{"formula": "hexagonal FeTe", "sg": "P63/mmc", "xc": "GGA-PBE", "total magnetic moment per atom [μB/atom]": 0.99}
{"formula": "ordered In0.8Ga0.2Bi", "sg": "I-4m2", "case": "lattice fixed to that of In4GaSb5", "xc": "r2SCAN+rVV10", "calculated energy gap [eV]": 0.00}
{"formula": "HfSTe", "case": "2D sheet, biaxial in-plane strain ε = -0.5%", "xc": "GGA-PBE", "calculated energy gap [eV]": 0.00}
{"formula": "gallium antimonide-I", "xc": "MACE-MPA-0 (machine-learned potential)", "V/N [Å³ per atom]": 29.8}
{"formula": "Mo2CoNiP2", "sg": "P-62m", "xc": "GGA-PBE", "remark": "doubtful: the average over energy may be far from the value at the Fermi level itself, and can even change the other way", "DOS within ~0.4 eV of E_F [states/eV per atom]": 0.636}
{"formula": "β1-NiZn", "case": "biaxial ε_∥ = +3%, (001) plane", "xc": "PET-MAD-S 1.6 (machine-learned potential)", "E(ε) − E(0) [meV per atom]": 4.162, "average in-plane stress (tensile positive) [GPa]": 1.403}
{"formula": "lanthanum cobaltite", "sg": "Imma", "case": "FM ordering", "xc": "GGA-PBE", "cell parameter a [Å]": 5.407, "lattice constant b [Å]": 7.714, "cell parameter along the c axis [Å]": 5.501, "ρ [g/cm3]": 7.117, "mean nearest-neighbor separation [Å]": 2.044, "observed": "LaCoO3 (R-3c): density = 7280 kg/m³ (298 K, theoretical density from lattice constants)"}
{"formula": "ordered PbS0.5Se0.5", "case": "2D sheet, lattice fixed to that of Sn2SSe", "xc": "GGA-PBEsol", "remark": "doubtful: the k-points may have missed a band edge, or a crossing of bands", "electron affinity [eV]": 3.77}
{"formula": "ScNi6AsP3", "sg": "P-6m2", "case": "-1.2% uniaxial strain along [0001]", "xc": "PET-OMAD-S (machine-learned potential)", "V/N [Å³ per atom]": 12.0}
{"formula": "BeZnSnGeP4", "sg": "I-4", "case": "sheared by +1.5% between the [001] and [110] axes", "xc": "DFT-LDA", "directional harmonic mean hole mass ⟨1/m_h*⟩⁻¹ [mₑ]": 0.222}
{"formula": "PbCaSn2O6", "sg": "P4/mmm", "xc": "TASK", "remark": "doubtful", "directional harmonic mean hole mass ⟨1/m_h*⟩⁻¹ [mₑ]": 1.691}
{"formula": "tantalum pentoxide", "sg": "Cmmm", "case": "biaxial ε_∥ = +2%, (100) plane", "xc": "HSE06@PBE", "calculated E_g (direct) [eV]": 4.412, "observed": "unstrained Ta2O5 (Amm2): band gap = 4.0 eV (powder, diffuse reflectance)"}
{"formula": "K2MgHfO4", "sg": "C2/m", "xc": "WC", "average electron effective mass [mₑ]": 0.75}
{"formula": "rhenium trioxide", "sg": "P6322", "case": "biaxial ε_∥ = -3%, (0001) plane", "xc": "MACE-MPA-0 (machine-learned potential)", "E(ε) − E(0) [meV per atom]": 17.03, "average in-plane stress (tensile positive) [GPa]": -7.753}
{"formula": "BiSbTe3", "case": "2D sheet", "xc": "GGA-PBE", "electron affinity [eV]": 4.48}
{"formula": "LaBiAl2O6", "sg": "P4/mmm", "xc": "SevenNet-l3i5+D3(BJ) (machine-learned potential)", "remark": "without LO-TO splitting", "maximum zone-center phonon frequency (no LO-TO splitting) [cm⁻¹]": 704}
{"formula": "LiPd2Sb", "sg": "Fm-3m", "xc": "rev-vdW-DF2", "stiffness matrix element C44 [GPa]": 47.93, "ν_VRH": 0.394}
{"formula": "CoPtCu", "sg": "P3m1", "xc": "PET-OMat-S (machine-learned potential)", "polycrystalline shear modulus in the Voigt-Reuss-Hill approximation [GPa]": 80.25, "VRH-averaged elastic modulus E [GPa]": 210.5, "stiffness matrix element C11 [GPa]": 337.2, "stiffness matrix element C12 [GPa]": 131.8, "stiffness matrix element C13 [GPa]": 109.7, "stiffness matrix element C33 [GPa]": 301.9}
{"formula": "VNiSi", "sg": "F-43m", "xc": "SevenNet-l3i5 (machine-learned potential)", "remark": "without LO-TO splitting", "maximum zone-center phonon frequency (no LO-TO splitting) [cm⁻¹]": 401}
{"formula": "copper dialuminide", "sg": "I4/mmm", "xc": "r2SCAN meta-GGA", "ρ [g/cm3]": 4.591, "mean nearest-neighbor separation [Å]": 2.602, "cell parameter a [Å]": 2.769, "cell parameter along the c axis [Å]": 11.09, "mean Cu-site bond distance (CN = 14) [Å]": 2.825, "observed": "a = 4.04 Å (θ' (tetragonal)); CuAl2 (khatyrkite, I4/mcm): density = 4.42 g/cm³ (calculated from X-ray cell, natural crystal with minor Zn)"}
{"formula": "Ba2HfZrO6", "sg": "Fm-3m", "case": "biaxial ε_∥ = +1%, (001) plane", "xc": "GGA-PBEsol", "ρ [g/cm3]": 7.210, "mean nearest-neighbor separation [Å]": 2.259, "shortest bond length from Zr to its first coordination sphere [Å]": 2.085, "longest center-to-vertex distance in the Zr coordination polyhedron [Å]": 2.119, "lattice strain perpendicular to the (001) planes [%]": -0.490}
{"formula": "ZrSSe", "sg": "C2/m", "case": "lattice fixed to that of SnSSe", "xc": "r2SCAN+D3(BJ)", "directional harmonic mean hole mass ⟨1/m_h*⟩⁻¹ [mₑ]": 0.376}
{"formula": "indium antimonide-I", "xc": "r2SCAN meta-GGA", "V/N [Å³ per atom]": 35.2, "observed": "volume = 33.98 Å³/atom (diffraction)"}
{"formula": "tetragonal hafnium oxide", "xc": "r2SCAN meta-GGA", "remark": "doubtful: it includes the strain energy of another functional's geometry", "formation energy per atom [eV atom⁻¹]": -3.75, "observed": "HfO2 (monoclinic, P21/c): formation enthalpy = -1144.7 kJ/mol, or -3.9547 eV/atom (298 K)"}